{"compound": "Ga1 Mg2 Zr1", "space_group": "#139", "method": "DFT (PBEsol)", "remark": "without LO-TO splitting", "highest zone-center phonon frequency [cm-1]": 311}
{"compound": "Ge1 O6 Sr1 Te1", "space_group": "#149", "method": "DFT (r2SCAN)", "remark": "without LO-TO splitting", "highest zone-center phonon frequency [cm-1]": 715}
{"compound": "Co1 Ge1 Y2", "space_group": "#38", "method": "PET-OMat-S (machine-learned potential)", "remark": "without LO-TO splitting", "highest zone-center phonon frequency [cm-1]": 213}
{"compound": "chalcostibite copper antimony disulphide", "system": "(001) in-plane biaxial strain of -0.8%", "measured": "CuSbS2 (orthorhombic chalcostibite, Pnma): highest zone-centre phonon = 332 cm⁻¹ (film, Raman spectroscopy)", "method": "DFT (PBEsol)", "remark": "without LO-TO splitting", "highest zone-center phonon frequency [cm-1]": 347}
{"compound": "Rh1 V1", "space_group": "#221", "method": "DFT (PBEsol)", "remark": "without LO-TO splitting", "highest zone-center phonon frequency [cm-1]": 165}
{"compound": "Be1 Se2 Zn1", "space_group": "#122", "method": "DFT (r2SCAN)", "remark": "without LO-TO splitting", "highest zone-center phonon frequency [cm-1]": 512}
{"compound": "Au1 Ru2 Y3", "space_group": "#123", "method": "DFT (PBEsol)", "remark": "without LO-TO splitting", "highest zone-center phonon frequency [cm-1]": 214}
{"compound": "C1 Mo3 N3 Ti1", "space_group": "#156", "method": "DFT (PBEsol)", "remark": "without LO-TO splitting", "highest zone-center phonon frequency [cm-1]": 697}
{"compound": "ordered BaSe₀.₂₅Te₀.₇₅", "space_group": "#47", "system": "-2.4% (001) biaxial strain, out-of-plane dimension fixed", "method": "r²SCAN+D4", "remark": "without LO-TO splitting", "highest zone-center phonon frequency [cm-1]": 130}
{"compound": "Ba1 La1", "space_group": "#187", "method": "HSEsol", "remark": "without LO-TO splitting", "highest zone-center phonon frequency [cm-1]": 90}
{"compound": "Al1 Ba1 In1", "space_group": "#139", "method": "DFT (r2SCAN)", "remark": "without LO-TO splitting", "highest zone-center phonon frequency [cm-1]": 203}
{"compound": "Zr3SeS5", "space_group": "R3", "system": "+1% biaxial strain in the (0001) plane, other dimensions held", "method": "rVV10", "remark": "without LO-TO splitting", "highest zone-center phonon frequency [cm-1]": 298}
{"compound": "ordered WS₁.₂₅Se₀.₇₅", "space_group": "#156", "system": "pressure: 1.5 GPa", "method": "r²SCAN+D3(BJ)", "remark": "without LO-TO splitting", "highest zone-center phonon frequency [cm-1]": 441}
{"compound": "monoclinic CaGe₂O₅", "system": "(001) in-plane biaxial strain of -1%", "method": "DFT (r2SCAN)", "remark": "without LO-TO splitting", "highest zone-center phonon frequency [cm-1]": 885}
{"compound": "Ba1 Mg1 Pd2", "space_group": "#166", "method": "DFT (PBEsol)", "remark": "without LO-TO splitting", "highest zone-center phonon frequency [cm-1]": 284}
{"compound": "F2 O6 P2 Zr1", "space_group": "#164", "system": "(0001) in-plane biaxial strain of +2%", "method": "HSE06+D3(BJ)", "remark": "without LO-TO splitting", "highest zone-center phonon frequency [cm-1]": 1151}
{"compound": "Al1 B4 P5", "space_group": "#160", "method": "DFT (PBEsol)", "remark": "without LO-TO splitting", "highest zone-center phonon frequency [cm-1]": 782}
{"compound": "NiSi₂ (nickel disilicide)", "space_group": "#225", "system": "(001) in-plane biaxial strain of +2%", "method": "MACE-MPA-0 (machine-learned potential)", "remark": "without LO-TO splitting", "highest zone-center phonon frequency [cm-1]": 287}
{"compound": "CaIrN", "space_group": "P42/mmc", "method": "HISS", "remark": "doubtful: it relaxed to a cell whose proportions differ from the given one's by over 8%; without LO-TO splitting", "highest zone-center phonon frequency [cm-1]": 929}
{"compound": "Se1 Sn1 Te1", "space_group": "#164", "system": "+3% (0001) biaxial strain, out-of-plane dimension fixed", "method": "rVV10", "remark": "without LO-TO splitting", "highest zone-center phonon frequency [cm-1]": 135}
{"compound": "Ga1 Mg1 Pd1 Y1", "space_group": "#216", "method": "hybrid DFT (HSE06)", "remark": "without LO-TO splitting", "highest zone-center phonon frequency [cm-1]": 222}
{"compound": "Cl4 K1 Rb2 Tl1", "space_group": "#10", "system": "at the lattice parameters of Rb₂KTlBr₄", "method": "DFT (PBEsol)", "remark": "without LO-TO splitting", "highest zone-center phonon frequency [cm-1]": 127}
{"compound": "Al1 Au2 Zr1", "space_group": "#194", "method": "PET-OMat-S (machine-learned potential)", "remark": "without LO-TO splitting", "highest zone-center phonon frequency [cm-1]": 266}
{"compound": "MgCuP", "space_group": "P4/nmm", "method": "DFT (LDA)", "remark": "without LO-TO splitting", "highest zone-center phonon frequency [cm-1]": 354}
{"compound": "Mo3B4", "space_group": "Immm", "method": "DFT (PBEsol)", "remark": "without LO-TO splitting", "highest zone-center phonon frequency [cm-1]": 785}
{"compound": "CdLa2SiO6", "space_group": "R-3", "method": "DFT (r2SCAN)", "remark": "without LO-TO splitting", "highest zone-center phonon frequency [cm-1]": 733}
{"compound": "Cd3 Ge1 I8", "space_group": "#166", "system": "(0001) in-plane biaxial strain of +1%", "method": "r²SCAN+rVV10", "remark": "without LO-TO splitting", "highest zone-center phonon frequency [cm-1]": 150}
{"compound": "B1 Ni1 Rh2 Y1", "space_group": "#123", "system": "uniaxial ε_[100] = +2%, ε⊥ = 0", "method": "hybrid DFT (HSE06)", "remark": "without LO-TO splitting", "highest zone-center phonon frequency [cm-1]": 497}
{"compound": "LuAuSTe", "space_group": "R-3m", "method": "r²SCAN+D3(BJ)", "remark": "without LO-TO splitting", "highest zone-center phonon frequency [cm-1]": 300}
{"compound": "Br4 Cs1 Fr3 I4", "space_group": "#38", "method": "DFT (PBEsol)", "remark": "without LO-TO splitting", "highest zone-center phonon frequency [cm-1]": 195}
{"compound": "Hf1 Pd5", "space_group": "#65", "method": "SevenNet-l3i5 (machine-learned potential)", "remark": "without LO-TO splitting", "highest zone-center phonon frequency [cm-1]": 190}
{"compound": "Ag1 Sc1", "space_group": "#63", "method": "DFT (r2SCAN)", "remark": "without LO-TO splitting", "highest zone-center phonon frequency [cm-1]": 202}